Calculated properties

tetragonal BP [P4_2/mnm, #136] | DFT-PBEsol | volume 12.2 Å³/atom; vs lab value: BP (F-43m): volume 11.77 Å³/atom (diffraction)
tetragonal AsAuCu2Se4 [I-42m, #121] | MACE-MPA-0 (machine-learned potential) | elastic constant C44 13.56 GPa | highest zone-centre vibration of the computed cell 200.0 cm⁻¹ | Poisson's ratio (Hill average) 0.395 | longitudinal speed of sound in a polycrystal 3.287 km/s | transverse speed of sound in a polycrystal 1.368 km/s | elastic Debye temperature 160.9 K
rhombohedral AlGa3Mg2O8 [R3m, #160], -2.25% biaxial strain in the (0001) plane | DFT (LDA) | calculated band gap 3.25 eV
orthorhombic Al3AsP2 [C222, #21], at 3 GPa | DFT-PBEsol (remark: without LO-TO splitting) | top optical phonon 451 cm-1
V2W2CN [I-4m2] | SevenNet-l3i5 (machine-learned potential) | energy of formation -0.34 eV/atom
B1 NZr, -1.5% uniaxial strain along [111] | vdW-DF3-opt1 | volume 11.8 Å³/atom; vs lab value: unstrained NZr (Fm-3m): volume 11.99 Å³/atom (diffraction)
CaGaAlSe2S2 [P21], +1.6% biaxial strain in the (010) plane | DFT-PBEsol (remark: doubtful) | mean electronic relative permittivity 5.651 | long-wavelength refractive index (mean over directions) 2.377
rhombohedral Ba2BrCuO2 [R-3m, #166] | r²SCANh | calculated smallest direct gap 3.474 eV